AlB2-type LuB2 (P6/mmm): theory against experiment

Lattice constant c. Calculations give 3.706 Å with DFT-HSE06, 3.701 Å with PBE0, 3.7 Å with r²SCAN0, 3.726 Å with LAK, 3.79 Å with vdW-DF2, 3.621 Å with DFT (LDA), 3.702 Å with MS2, 3.699 Å with DFT-r2SCAN, 3.692 Å with SCAN, 3.683 Å with vdW-DF3-opt2, 3.698 Å with DFT-PBE, 3.663 Å with PBE+D3, 3.685 Å with optB86b-vdW and 3.654 Å with DFT-PBEsol. In the lab it is 3.704 Å (hexagonal).

Volume. Calculations give 10.87 Å³/atom with PBE+D3, 11.15 Å³/atom with MACE-MPA-0 (machine-learned potential), 10.78 Å³/atom with revPBE+D3, 11.35 Å³/atom with LAK, 11.17 Å³/atom with DFT-PBE, 11.2 Å³/atom with PBE0, 11.08 Å³/atom with r²SCAN+SOC, 10.98 Å³/atom with MS2, 10.88 Å³/atom with DFT-PBEsol, 11.2 Å³/atom with DFT-HSE06, 10.84 Å³/atom with HSE06+D3, 11.03 Å³/atom with PET-MAD-S 1.6 (machine-learned potential), 10.92 Å³/atom with PET-OMAD-S (machine-learned potential) and 10.59 Å³/atom with DFT (LDA). Experiment gives 11.26 Å³/atom (diffraction).

Lattice constant a. Calculations give 3.196 Å with revPBE+D3, 3.231 Å with DFT-HSE06, 3.181 Å with DFT (LDA), 3.222 Å with r²SCAN+D4, 3.232 Å with optB88-vdW, 3.233 Å with r²SCANh, 3.213 Å with DFT-PBEsol, 3.224 Å with r²SCAN+rVV10, 3.206 Å with MS2, 3.237 Å with PBE0, 3.212 Å with AM05, 3.234 Å with DFT-PBE, 3.231 Å with DFT-r2SCAN and 3.261 Å with vdW-DF2. In the lab it is 3.246 Å (hexagonal) and 3.239 Å (hexagonal AlB2 type, powder XRD).